DFT results

Compound & Space group & Functional & Volume [Å3/atom] & experimental value \\
\hline
orthorhombic Au$_2$Cs$_3$CuN$_6$Zr$_3$ & #21 & GGA-PBE & 22 & - \\
rock salt ytterbium monosulfide & #225 & GGA-PBE & 22 & volume 22.87 Å³/atom (diffraction) \\
monoclinic molybdenum ditelluride & - & PBE+D3(BJ) & 24 & MoTe2 (P63/mmc): volume 24.96 Å³/atom (diffraction) \\
A15 Nb3Ga & Pm-3n & PW91 & 17 & volume 17.21 Å³/atom (diffraction) \\
monoclinic Bi$_2$F$_8$InTl & #8 & SevenNet-0 (machine-learned potential) & 23 & - \\
tetragonal CdTe$_2$Zn & #122 & PET-OMat-S (machine-learned potential) & 33 & - \\
HfMgB4 & Immm & GGA-PBE & 10 & - \\
rhombohedral ScCl$_3$ (scandium(III) chloride) & #148 & PBE+D3(BJ) & 26 & volume 26.11 Å³/atom (293 K, diffraction) \\
orthorhombic GeO$_4$Sn & #47 & rigid-ion Morse (force field) & 11 & - \\
rhombohedral AsGaInP & #160 & GGA-PBE & 25 & - \\
trigonal Al$_6$As$_8$BGa & #156 & GFN1-xTB (tight binding) & 21 & - \\
α-quartz germania & #154 & GGA-PBE & 14 & volume 13.54 Å³/atom (298 K, diffraction) \\